Simulation summary

compound  symmetry  system  theory  remark  result  measured
LiRbTe  P4/nmm, No. 129  neutral H interstitial defect, 48-atom supercell  PBEsol+SOC  doubtful: differences from other cells or methods may come from unequal k-meshes, smearings or other settings  largest atomic spin magnetic moment 0.207 μ_B  -
VMo$_3$Te$_8$  P$\bar{6}$m2, No. 187  -  rVV10  -  largest atomic spin magnetic moment 1.031 μ_B  -
alpha-silver gallium oxide  -  Cr at the Ga position, with 25% chromium  PBEsol  doubtful: two programs disagree under PBEsol  largest atomic spin magnetic moment 2.354 μ_B  -
Mn2HfWO8  Cmmm  (010) surface, 7.0 Å film  r2SCAN  not the ground state  largest atomic spin magnetic moment 3.445 μ_B  -
MnZr$_6$S$_2$  P31m, No. 157  neutral Mn-on-S antisite, 27-atom supercell  HISS  -  largest atomic spin magnetic moment 4.301 μ_B  -
K2NiO2  -  (110) film, about 11 Å thick, with Co for the outermost Ni  PBEsol  doubtful: differences from other cells or methods may come from unequal k-meshes, smearings or other settings  largest atomic spin magnetic moment 2.149 μ_B  -
VHf$_3$Te$_8$  R$\bar{3}$m, No. 166  nanosheet, 2 ML  HSE06+D3(BJ)  doubtful  largest atomic spin magnetic moment 1.916 μ_B  -
MnBaCO$_3$F$_2$  P6$_3$/m, No. 176  -  r2SCAN  -  largest atomic spin magnetic moment 4.310 μ_B  -
Cs4Au2AsBi  Amm2  neutral As vacancy, 32-atom cell  r2SCAN  -  largest atomic spin magnetic moment 0.042 μ_B  -
Sn$_2$FeLiO$_6$  C2/c, No. 15  -  r2SCAN  not the ground state  largest atomic spin magnetic moment 4.033 μ_B  -
manganese gallate (MnGa$_2$O$_4$)  C2/m, No. 12  (1 1 0) surface, 14.3 Å thick film  r2SCAN  not the ground state  largest atomic spin magnetic moment 4.370 μ_B  -
RuLa$_2$LiO$_6$  C2/m, No. 12  -  optB88-vdW  not the ground state  largest atomic spin magnetic moment 1.800 μ_B  RuLa2LiO6 (P21/c): ordered moment 2.2 μB (for Ru, give or take 0.2, by neutron diffraction)
iron(II,III) oxide (Fe$_3$O$_4$)  I4$_1$/amd, No. 141  -  HSE06  -  largest atomic spin magnetic moment 4.016 μ_B  Fe3O4 (Fd-3m): ordered moment 3.82 μB (single crystal, for Fe, 298 K, A (tetrahedral) site, 1.2% Ti, room temperature uncertain)
WMoRb$_2$Br$_{12}$  R$\bar{3}$m, No. 166  -  r2SCAN  -  largest atomic spin magnetic moment 1.245 μ_B  -
CrSeI  Pmmn, No. 59  nanosheet, 2 ML  HSE06  -  largest atomic spin magnetic moment 3.137 μ_B  -
WFeO$_4$Cl  P4/nmm, No. 129  -  r2SCAN+rVV10+SOC  not the ground state  largest atomic spin magnetic moment 4.081 μ_B; largest orbital moment magnitude on any atom 0.005 μ_B  -
Mn$_2$CrSrF$_8$(0 1 0) surface  Cmmm, No. 65  11.1 Å thick film  LDA  not the ground state  largest atomic spin magnetic moment 4.599 μ_B  -
BaHSI  P63mc  neutral H vacancy, 32-atom cell  LMBJ  doubtful: differences from other cells or methods may come from unequal k-meshes, smearings or other settings  largest atomic spin magnetic moment 0.596 μ_B  -
CrSrBaO$_4$(1 1 0) surface  P2$_1$/m, No. 11  8.0 Å thick film  HSE06  -  largest atomic spin magnetic moment 1.629 μ_B  -
VNiO$_4$(0 0 1) surface  C2/m, No. 12  6.0 Å thick film  HSE06  -  largest atomic spin magnetic moment 1.008 μ_B  -
Co$_2$RhRb$_2$S$_4$  Fmmm, No. 69  -  HISS  -  largest atomic spin magnetic moment 1.089 μ_B  -
CuY$_2$S$_2$Te$_2$O$_{14}$  P$\bar{1}$, No. 2  -  PBEsol  -  largest atomic spin magnetic moment 0.596 μ_B  -
MnPbMg$_2$O$_6$  R3, No. 146  In at the Mg position (site 1 of 2), 1/8 substitution  PBEsol  -  largest atomic spin magnetic moment 2.426 μ_B  -
GaNiF$_6$(10$\bar{1}$0) surface  R$\bar{3}$, No. 148  7.1 Å thick film  PBEsol  -  largest atomic spin magnetic moment 1.927 μ_B  -